DFT results

fluorite HfO2 by DFT-r2SCAN -> c44 75.14 GPa, Hill-averaged Poisson ratio 0.305, speed of sound (longitudinal, polycrystalline) 6.366 km s⁻¹, shear sound speed (polycrystalline) 3.372 km s⁻¹, θD from elastic constants 510.4 K [observed: HfO2 (P21/c): Debye temperature = 484 K (polycrystal, from elastic constants, from sonic-resonance elastic moduli); HfO2 (phase not stated): Poisson's ratio = 0.2]
C2 Si1 Ta1 (space group P6_3mc, #186) by PW91 -> electronic density of states near the Fermi level (within about 0.2 eV) 0.343 states/eV per atom
PtSeTe (space group P3m1), +1.2% uniaxial strain along [11-20] by DFT-PBEsol -> average volume per atom 21.9 Å3/atom
Ge1 Sb1 Sc1 Te4 (space group R3m, #160) by DFT-r2SCAN (remark: doubtful: the gap is so narrow that the bands may be inverted) -> reciprocal of the direction-averaged inverse hole effective mass 0.246 m_0
Ge1 Sb2 Se4, ultrathin sheet by PW91 (remark: doubtful) -> ionisation energy 4.89 eV
Sb1 Sc1 Se2 Te1 (space group R3m, #160) by optB88-vdW -> average volume per atom 27.6 Å3/atom
α-TeO2 (space group P4_12_12, #92), -1.2% [110] uniaxial strain by DFT-r2SCAN -> electron effective mass 0.93 m_0
S1 Se2 Te1 Zn4 (space group Pm, #6), -0.75% biaxial strain parallel to (010) by DFT-PBEsol -> unit cell dimension a 6.886 Å, b-axis length 4.038 Å, lattice constant c 6.890 Å, mass density 5.319 g/cm^3, mean nearest-neighbour (NN) spacing 2.399 Å, shortest bond length from S to its first coordination sphere 2.317 Å
Pb5 S1 Se2 Te2 (space group Imm2, #44) by PET-MAD-S 1.6 (machine-learned potential) -> average volume per atom 31.3 Å3/atom
ordered W0.5Mo0.5O3 (space group P2_1/m, #11) by DFT-PBEsol (remark: doubtful: it includes the strain energy of another functional's geometry) -> E_f -2.07 eV per atom
Nb1 O4 Ti1 (space group P-4m2, #115), pressurized to 1.5 GPa by DFT-PBEsol -> magnetic moment 0.15 μ_B/atom
Ba2 O6 Sn1 Ta1 (space group P4/mmm, #123), +1.2% biaxial strain parallel to (001) by DFT-PBEsol -> calculated energy gap 0.00 eV